Simulation summary

Within PBEsol, HfTiSi in Pnma is found to have a volume of 16.8 Å^3/atom.

Within r²SCAN+rVV10, Ti₄FeNi in P4/mmm is found to have a volume of 14.1 Å^3/atom.

Al₃N₂P in Cmc2₁ was studied in r²SCAN, where its volume equals 13.0 Å^3/atom.

Co4SiGe3 in Cm was studied in PBEsol, where its volume equals 12.4 Å^3/atom.

Within MACE-MPA-0 (machine-learned potential), BaSrCaPbSe4 in P2/m is found to have a volume of 31.5 Å^3/atom.

Within HSEsol, CaMg5Cu2 in Immm is found to have a volume of 21.5 Å^3/atom.

Within MACE-MPA-0 (machine-learned potential), Ta3Ru in Fm-3m is found to have a volume of 16.8 Å^3/atom.

Within PBEsol, ordered Zn₀.₃₇₅Cd₀.₁₂₅Hg₀.₅Te in Cm is found to have a volume of 32.1 Å^3/atom.

2H-tin disulfide in P3̄m1 was studied in r²SCAN+rVV10, where its volume equals 23.0 Å^3/atom.

Ta₈Ni in I4/mmm was studied in PET-OMat-S (machine-learned potential), where its volume equals 17.5 Å^3/atom.

Mo3Co in Pm-3n was studied in PBEsol, where its volume equals 14.1 Å^3/atom.

Within MACE-MPA-0 (machine-learned potential), Y₃Pd in Pnma is found to have a volume of 28.1 Å^3/atom.

Within Stillinger-Weber (force field), CdHgZn2Te2Se2 in Pm is found to have a volume of 28.0 Å^3/atom.

ordered Sn₀.₅Ge₀.₅Se₂ in C2/c was studied in rVV10 (remark: doubtful: it relaxed to a cell whose proportions differ from the given one's by over 8%), where its volume equals 25.4 Å^3/atom.

Within r²SCAN, ZrPtGe in Pnma is found to have a volume of 17.1 Å^3/atom. When it is measured, the volume is 16.91 Å³/atom (295 K, diffraction).

Within PBEsol, ordered Mg₀.₅Cd₀.₅S in P4̄m2 is found to have a volume of 23.6 Å^3/atom.